Simulation summary

Ir$_2$Mn$_3$Cr$_3$ [P$\bar{6}$m2]; r2SCAN+rVV10; formation energy: 0.20 eV/atom
Mo$_2$S$_3$Se [P3m1]; DFT (LDA); formation energy: -1.04 eV/atom
PdPt$_3$Si$_4$ [Pm]; DFT (LDA) (remark: doubtful: it includes the strain energy of another functional's geometry); formation energy: -0.70 eV/atom
GaCu$_2$ScO$_4$ [P312]; MACE-MPA-0 (machine-learned potential); formation energy: -1.96 eV/atom
calcium manganese oxide [Pnma], spins ferromagnetic; DFT-r2SCAN; formation energy: -2.64 eV/atom; vs experimental value: CaMnO3 (Pnma): formation enthalpy = -1238 kJ/mol (powder)
AgInO [C2/c]; RPBE (remark: doubtful: it includes the strain energy of another functional's geometry); formation energy: -0.23 eV/atom
Fe$_{10}$V$_2$Sm [Immm]; DFT-PBE; formation energy: -0.05 eV/atom
NbVO$_4$ [I4$_1$md], spins ferromagnetic; DFT-PBE (remark: doubtful: it includes the strain energy of another functional's geometry); formation energy: -2.48 eV/atom